First-principles data

[r2SCAN+rVV10] SnMoO3 (P-1): volume per atom = 15.0 Å3/atom
[DFT (r2SCAN)] KSiON (Ima2): volume per atom = 13.4 Å3/atom
[r2SCAN+rVV10] Cu9 Ni2 P4 (No. 87), spin-paired calculation: volume per atom = 13.0 Å3/atom
[DFT (r2SCAN)] β-GaAlO3: volume per atom = 10.0 Å3/atom
[DFT (r2SCAN)] Co3 Cs2 Fe1 Te4 (No. 1): volume per atom = 28.6 Å3/atom
[r2SCANh] Ag2 Al5 Li3 S10 (No. 7): volume per atom = 20.4 Å3/atom
[r2SCAN+rVV10] Bi2 Zn1 Zr1 (No. 62): volume per atom = 24.0 Å3/atom
[DFT (r2SCAN)] monoclinic BaBiO3 (C2/m): volume per atom = 16.6 Å3/atom [experiment: volume 16.35 Å³/atom (diffraction)]
[DFT (r2SCAN)] ordered Ge0.75Si0.25 (No. 166): volume per atom = 22.1 Å3/atom
[DFT (r2SCAN)] Cu5 Ga1 O4 (No. 5): volume per atom = 13.5 Å3/atom
[r2SCAN+rVV10] As4 Co1 Ni3 Sc1 (No. 25): volume per atom = 14.9 Å3/atom
[DFT (r2SCAN)] Ga4 N5 Y1 (No. 36): volume per atom = 12.2 Å3/atom
[DFT (r2SCAN)] Al21 C2 N1 (No. 150), spin-paired calculation: volume per atom = 15.0 Å3/atom
[OFR2] Au6 Ni1 Pd4 (No. 12): volume per atom = 15.6 Å3/atom
[r2SCAN+rVV10] Li3Ba2EuBi3 (P63/mcm): volume per atom = 31.3 Å3/atom
[DFT (r2SCAN)] Au1 Ba2 (No. 129): volume per atom = 48.5 Å3/atom
[DFT (r2SCAN)] Mg3 O5 Ta1 (No. 51): volume per atom = 10.8 Å3/atom
[DFT (r2SCAN)] Hf6 Mn1 Te2 (No. 189): volume per atom = 20.7 Å3/atom
[r2SCAN+U+rVV10] Fe1 O6 Sb3 (No. 7): volume per atom = 14.8 Å3/atom
[DFT (r2SCAN)] Be1 Ge1 Sr1 (No. 194): volume per atom = 22.0 Å3/atom
[r2SCAN+rVV10] As4 Pt1 Si2 (No. 1), spin-paired calculation: volume per atom = 21.1 Å3/atom
[DFT (r2SCAN)] In2B (P6/mmm): volume per atom = 19.3 Å3/atom
[DFT (r2SCAN)] Ti3SiC2 (P63/mmc): volume per atom = 12.0 Å3/atom [experiment: volume 11.96 Å³/atom (diffraction)]
[DFT (r2SCAN)] KBaCu2Ti2S6 (Amm2): volume per atom = 20.1 Å3/atom
[DFT (r2SCAN)] ZrMoO4 (I41md): volume per atom = 12.1 Å3/atom
[r2SCAN+rVV10] As1 B1 O3 Se1 (No. 4): volume per atom = 16.6 Å3/atom
[DFT (r2SCAN)] Y2Zn2O5 (P21/c): volume per atom = 13.6 Å3/atom
[r2SCAN+rVV10] O1 P1 (No. 164): volume per atom = 16.9 Å3/atom
[DFT (r2SCAN)] Cu2 Ge2 O5 (No. 9): volume per atom = 15.7 Å3/atom
[r2SCAN+rVV10] Ag2 As1 In1 (No. 38): volume per atom = 21.8 Å3/atom
[DFT (r2SCAN)] HfNi2N (P21/c): volume per atom = 11.3 Å3/atom
[r2SCAN+rVV10] NbCuAu3As3 (C2/m): volume per atom = 17.2 Å3/atom